Calculations on Ga4N3As (Amm2, orthorhombic) (external pressure of 1.5 GPa) with DFT (r2SCAN) yield a unit-cell parameter a of 3.361 Å, a unit-cell edge length b of 6.830 Å, a length of lattice vector c of 9.605 Å, a density ρ of 5.962 g cm⁻³, an average nearest-neighbor distance of 2.020 Å and an avg. NN distance at the N site (4 neighbors) of 2.021 Å.
Calculations on FeNi2 (Cmmm, orthorhombic) with DFT-PBE yield a unit-cell parameter a of 3.535 Å, a unit-cell edge length b of 10.67 Å, a length of lattice vector c of 3.558 Å, a density ρ of 8.576 g cm⁻³, an average nearest-neighbor distance of 2.500 Å and a shortest center-to-vertex distance in the Fe coordination polyhedron of 2.497 Å. Experiment gives FeNi2 (awaruite, Pm-3m) a density of 8.1 g/cm³ (natural mineral, specific gravity, minor Co, S and SiO2).
With DFT-PBEsol, we obtain for ordered Zr0.25Ti0.75Si (Pm, monoclinic) a unit-cell parameter a of 8.306 Å, a unit-cell edge length b of 3.663 Å, a length of lattice vector c of 8.314 Å, a density ρ of 4.720 g cm⁻³, an average nearest-neighbor distance of 2.497 Å and a conventional unit-cell parameter β of 105.1 degrees.
With DFT-PBE, we obtain for TiYO3 (P3m1, trigonal) (external pressure of 20 GPa) a unit-cell parameter a of 3.429 Å, a length of lattice vector c of 5.281 Å, a density ρ of 5.705 g cm⁻³, an average nearest-neighbor distance of 2.079 Å, a shortest center-to-vertex distance in the O coordination polyhedron of 1.964 Å and a first-shell O bond distance (max.) of 2.826 Å.
With DFT-PBE, we obtain for SnSiGe2 (P3m1) (at 6 GPa) a unit-cell parameter a of 4.027 Å, a length of lattice vector c of 6.713 Å, a density ρ of 5.144 g cm⁻³, an average nearest-neighbor distance of 2.426 Å, a shortest center-to-vertex distance in the Sn coordination polyhedron of 2.543 Å and a first-shell Sn bond distance (max.) of 2.607 Å.
With DFT-PBEsol, we obtain for Sr2ZrRuO6 (I4/m, tetragonal) a unit-cell parameter a of 5.629 Å, a length of lattice vector c of 8.073 Å, a density ρ of 6.018 g cm⁻³, an average nearest-neighbor distance of 2.109 Å, a shortest center-to-vertex distance in the Ru coordination polyhedron of 1.972 Å and a first-shell Ru bond distance (max.) of 1.974 Å.
Calculations on Ge7Si5 (R3, rhombohedral) with DFT (r2SCAN) yield a unit-cell parameter a of 6.790 Å, a length of lattice vector c of 19.43 Å, a density ρ of 4.166 g cm⁻³ and an average nearest-neighbor distance of 2.388 Å.
With DFT-PBEsol, we obtain for MnP-type PtGe (Pnma) (+1% biaxial strain in the (001) plane) a unit-cell parameter a of 5.797 Å, a unit-cell edge length b of 3.739 Å, a length of lattice vector c of 6.022 Å, a density ρ of 13.62 g cm⁻³, an average nearest-neighbor distance of 2.492 Å and a shortest center-to-vertex distance in the Ge coordination polyhedron of 2.492 Å. When PtGe (Pnma) is measured, a = 5.75, b = 3.72, c = 6.11 Å (powder, X-ray diffraction, on the paper's own axes).
With DFT-PBE, we obtain for In3AlP2As2 (Pmm2, orthorhombic) a unit-cell parameter a of 4.198 Å, a unit-cell edge length b of 4.213 Å, a length of lattice vector c of 11.92 Å, a density ρ of 4.592 g cm⁻³, an average nearest-neighbor distance of 2.546 Å and a shortest center-to-vertex distance in the In coordination polyhedron of 2.580 Å.
With DFT (r2SCAN), we obtain for LiBiHfPbO6 (F-43m, cubic) (external pressure of 9 GPa) a unit-cell parameter a of 8.109 Å, a density ρ of 8.690 g cm⁻³, an average nearest-neighbor distance of 2.176 Å and an avg. NN distance at the Pb site (6 neighbors) of 2.060 Å.
With DFT-PBEsol, we obtain for A15 V3Ga (external pressure of 16 GPa) a unit-cell parameter a of 4.608 Å, a density ρ of 7.556 g cm⁻³, an average nearest-neighbor distance of 2.372 Å, a shortest center-to-vertex distance in the Ga coordination polyhedron of 2.576 Å, a first-shell Ga bond distance (max.) of 2.576 Å and a (V − V0)/V0 of -7.126 %. In the lab, V3Ga (A15 (Cr3Si type), Pm-3n) at ambient pressure shows a density of 6.6 g/cm³. In the lab, V3Ga (A15, Pm-3n) at ambient pressure shows a = 4.82 Å.
With DFT-PBE, we obtain for tetragonal K2SnBr6 (P4/mnc) (-1.2% biaxial strain in the (001) plane) a unit-cell parameter a of 7.460 Å, a length of lattice vector c of 11.34 Å, a density ρ of 3.560 g cm⁻³, an average nearest-neighbor distance of 2.842 Å, a shortest center-to-vertex distance in the Sn coordination polyhedron of 2.645 Å and a first-shell Sn bond distance (max.) of 2.668 Å. Measurements on unstrained K2SnBr6 (phase not stated) find a density of 3.78 g/cm³.
Calculations on TaNbMo2P4 (Imm2, orthorhombic) (under biaxial strain of -1.6% in the (100) plane) with DFT-PBE yield a unit-cell parameter a of 3.330 Å, a unit-cell edge length b of 12.87 Å, a length of lattice vector c of 5.590 Å, a density ρ of 8.178 g cm⁻³, an average nearest-neighbor distance of 2.461 Å and a shortest center-to-vertex distance in the Mo coordination polyhedron of 2.445 Å.
With DFT-PBEsol, we obtain for spinel CdAl2O4 a unit-cell parameter a of 8.394 Å, a density ρ of 5.175 g cm⁻³ and an average nearest-neighbor distance of 1.968 Å.
Calculations on HfZrGe2O8 (I-4, tetragonal) (under biaxial strain of -0.75% in the (001) plane) with DFT-PBE yield a unit-cell parameter a of 4.875 Å, a length of lattice vector c of 10.72 Å, a density ρ of 7.080 g cm⁻³, an average nearest-neighbor distance of 1.855 Å, a shortest center-to-vertex distance in the O coordination polyhedron of 1.799 Å and a first-shell O bond distance (max.) of 1.800 Å.
Calculations on RuPtS4 (Cmmm, orthorhombic) (external pressure of 3 GPa) with DFT-PBEsol yield a unit-cell parameter a of 7.440 Å, a unit-cell edge length b of 7.485 Å, a length of lattice vector c of 3.695 Å, a density ρ of 6.849 g cm⁻³, an average nearest-neighbor distance of 2.300 Å and a shortest center-to-vertex distance in the Ru coordination polyhedron of 2.281 Å.